DFT results

Within HSE06, cubic SiO<sub>2</sub> [Ia-3, #206] is found to have a theoretical minimum direct band gap of 7.84 eV. Measurements on SiO2 (P42/mnm) find an optical gap of 8.75 eV (single crystal, 290 K, optical absorption threshold).
Within HSE06, triclinic Y<sub>2</sub>CuScO<sub>6</sub> [P-1, #2] is found to have a theoretical minimum direct band gap of 2.49 eV.
Within HSE06, tetragonal NdThGeTaO<sub>8</sub> [I-4, #82] (remark: 4f levels left out) is found to have a theoretical minimum direct band gap of 6.06 eV.
Within HSE06, KLiAgSbS4 [I-4] is found to have a theoretical minimum direct band gap of 2.46 eV and a theoretical E<sub>g</sub> (with SOC) of 2.36 eV.